At the r2SCAN level, Pa2Ru2Sn [I4/mmm] shows a V/N of 22.2 Å3/atom.

At the PBE level, bcc Fe [Im-3m] shows a V/N of 11.3 Å3/atom. As measured, it has a volume of 11.78 Å³/atom (298 K, diffraction).

According to r2SCAN+rVV10, LiCuO2 [R-3m] has a V/N of 8.5 Å3/atom.

At the r2SCAN level, AlV2BO8 [C2] shows a V/N of 15.6 Å3/atom.

According to r2SCAN, Zr2BeAl3 [P6_3/mmc] has an E_f of -0.49 eV/atom.

At the r2SCAN level, Rh3AgZn4 [Im-3m] shows an incompressibility of 177 GPa.

According to r2SCAN+rVV10, Cs2CuInCl6 [Cmcm] has a net magnetic moment μ of 0.00 Bohr magnetons per atom.

At the r2SCAN level, Cr3O8 [P2_1/c] shows a V/N of 13.9 Å3/atom.

According to r2SCAN, Ni2Sn3As3 [R-3] (without spin polarization) has an E_f of -0.15 eV/atom.

According to PBEsol+DMFT at 600 K, MnTcO3 [R-3] (double counting: following, kelvin: 600) has a minimum of the magnetic-ion character at the VBM and at the CBM (DMFT, 0 if gapless or if the gap is set by a wide band) of 63 %.

According to r2SCAN, Ni2Pd4CuZn [I4/mmm] (remark: the magnetic order is undecided) has a maximum local magnetic moment of 1.04 Bohr magnetons, a magnetization of 0.28 T, an absolute value of the spin polarization at E_F of 69 % and an energy advantage of parallel spin alignment over the best alternative arrangement of 2 meV per magnetic atom.

At the r2SCAN level, CsCuO [Cmcm] shows a net magnetic moment μ of 0.00 Bohr magnetons per atom.

According to r2SCAN, Na3Ni2O4I [P2_1/m] has a calculated VBM–CBM gap of 0.24 eV.

At the r2SCAN+rVV10 level, TlScP2S7 [C2] shows a ρ of 3.37 g/cm^3, an energy relative to the most stable decomposition products of -7 meV per atom and an E_coh per atom of 3.99 eV/atom.

At the r2SCAN level, antiperovskite MgCo3C [Pm-3m] shows a ρ of 6.62 g/cm^3, an energy relative to the most stable decomposition products of 53 meV per atom, an E_coh per atom of 4.65 eV/atom and a density of states at the Fermi level of 0.38 per eV per atom.

According to r2SCAN+rVV10, Cs2CuIrBr6 [Fm-3m] has a net magnetic moment μ of 0.00 Bohr magnetons per atom.